SCAN run on Ta2Nb2GeSi (P4mm), on the lattice of Ta2Zr2GeSi finished: density of states within about 0.2 eV of the Fermi level = 0.514 states/eV per atom
GGA-PBEsol run on Sc₂Te₃ (No. 15), at 4 GPa finished: density of states within about 0.2 eV of the Fermi level = 0.131 states/eV per atom
r²SCAN run on NaCa₂PO (No. 123) finished: volume = 18.9 Å³ per atom
GW (G0W0@r2SCAN) run on Cu₂GaAlS₄ (No. 121) finished: theoretical smallest direct gap = 1.833 eV
DFT-LDA run on cubic ZnTe finished: theoretical band gap = 1.01 eV; vs lab value: band gap = 2.26 eV (bulk)
HSEsol run on La3Ga2 (I4/mmm) finished: lowest optical phonon at the zone centre (negative if imaginary) = 42.32 cm⁻¹
optPBE-vdW run on VPt2Ag (P4/mmm) finished: density of states within about 0.2 eV of the Fermi level = 0.813 states/eV per atom, mean Fermi velocity = 4.235 10⁵ m/s
vdW-DF3-opt1 run on HfTeHBr (No. 160) finished: formation energy = -1.07 eV per atom
r²SCAN run on ZnSiN₂ (No. 160), at 5 GPa finished: theoretical smallest direct gap = 1.262 eV
GGA-PBEsol run on Ba4Tl3InSb4 (Cm) finished: lowest optical phonon at the zone centre (negative if imaginary) = 38.74 cm⁻¹
r²SCAN run on BaAuSi (No. 194) finished: density of states within about 0.2 eV of the Fermi level = 0.672 states/eV per atom, Drude plasma energy (mean over directions) = 4.616 eV, Drude plasma energy (in the basal plane) = 5.534 eV, Drude plasma energy (along c) = 1.633 eV, resistivity times mean free path, ρλ (mean over directions) = 15.51 10⁻¹⁶ Ω m², resistivity times mean free path, ρλ (in the basal plane) = 11.25 10⁻¹⁶ Ω m²
r2SCAN+D3(BJ) run on V₃MoS₅Se₃ (No. 156), on the lattice of W3MoS5Se3 (remark: without LO-TO splitting) finished: highest zone-center phonon = 461 cm⁻¹
r²SCAN run on KNaCa₂Cl₂Br₄ (No. 38) finished: static dielectric constant = 7.8
rVV10 run on Sc₂AsPSe₈ (No. 5) finished: shear modulus (Hill average) = 15.61 GPa, Young's modulus (Hill average) = 40.27 GPa, Poisson's ratio (Hill average) = 0.290, longitudinal speed of sound in a polycrystal = 3.462 km/s, transverse speed of sound in a polycrystal = 1.884 km/s
r²SCAN run on CsZnAgSe₂ (No. 67) finished: highest zone-centre vibration of the computed cell = 238.0 cm⁻¹
GGA-PBEsol run on HgPbF₆ (No. 148) finished: volume = 16.7 Å³ per atom
HSE run on CaLaCeZn (No. 139) (remark: doubtful: it relaxed to a cell whose proportions differ from the given one's by over 8%) finished: magnetic moment = 0.27 μB per atom
AM05 run on Pd₃PtSi₈ (No. 221) finished: volume = 15.8 Å³ per atom
HISS run on Ca2Au2SeTeF2 (P4mm), on the lattice of Ca2Ag2SeTeF2 finished: theoretical band gap = 1.31 eV
HSE run on InGaSbAs (No. 129) (remark: doubtful) finished: density of states within about 0.4 eV of the Fermi level = 0.327 states/eV per atom
HSE run on ScGa2AlN4 (Amm2), -0.75% uniaxial strain along [100] finished: theoretical band gap = 3.68 eV
HSE run on Cd2HgZnTe3S (Pmm2) finished: density = 6.081 g/cm³, mean distance to the nearest neighbour = 2.635 Å, lattice constant a = 4.411 Å, lattice constant b = 8.971 Å, lattice constant c = 6.250 Å, mean distance from Te to its 4 nearest neighbours = 2.792 Å
r²SCAN run on InAl₂N₃ (No. 36) finished: theoretical smallest direct gap = 2.748 eV
GGA-PBEsol run on perovskite KMgF₃ (No. 221) finished: volume = 12.7 Å³ per atom; vs lab value: volume = 12.70 Å³/atom (diffraction)